Computed values

[GGA-PBEsol] Eu2AgCuAs2 (#187): volume = 21.2 Å³/atom
[GFN1-xTB (tight binding)] Ga5PAs4 (#119): volume = 23.7 Å³/atom
[rigid-ion Morse (force field)] MgZnO2 (#8): volume = 11.8 Å³/atom
[PET-MAD-S 1.6 (machine-learned potential)] VHfSi2 (Pmmm): volume = 15.1 Å³/atom
[PET-MAD-S 1.6 (machine-learned potential)] Cd2ZnTe3 (#8), uniaxial strain ∥ [001]: -0.5%: volume = 32.8 Å³/atom
[r²SCAN] NiGe2 (#64): volume = 14.8 Å³/atom
[r²SCAN] alpha-CsPbI3 (Pm-3m): volume = 51.2 Å³/atom; vs experiment: CsPbI3 (Pnma): volume = 44.51 Å³/atom (295 K, diffraction)
[GGA-PBEsol] TaNbO5 (#10), uniaxial strain ∥ [010]: -2.25%: volume = 16.7 Å³/atom
[r²SCAN] CoNiGeSi (#6): volume = 12.4 Å³/atom
[r²SCAN+D3(BJ)] CuBr-IV (P4/nmm): volume = 21.2 Å³/atom; vs experiment: CuBr (F-43m): volume = 23.03 Å³/atom (diffraction)
[GGA-PBEsol] In2Ga3N5 (#5), uniaxial strain ∥ [010]: -1%: volume = 12.8 Å³/atom
[LDA] CaCu2O2 (I41/amd), +1.6% uniaxial strain along [110]: volume = 12.3 Å³/atom
[GGA-PBE] Ag (Fm-3m): volume = 17.8 Å³/atom; vs experiment: volume = 17.06 Å³/atom (diffraction)
[SevenNet-l3i5 (machine-learned potential)] Pb2TiSnO6 (#107), uniaxial strain ∥ [100]: -1%: volume = 13.4 Å³/atom
[MACE-MPA-0 (machine-learned potential)] InPbO2 (P4/mmm): volume = 17.0 Å³/atom
[GGA-PBEsol] pyrite-type OsS2: volume = 14.7 Å³/atom; vs experiment: volume = 14.79 Å³/atom (diffraction)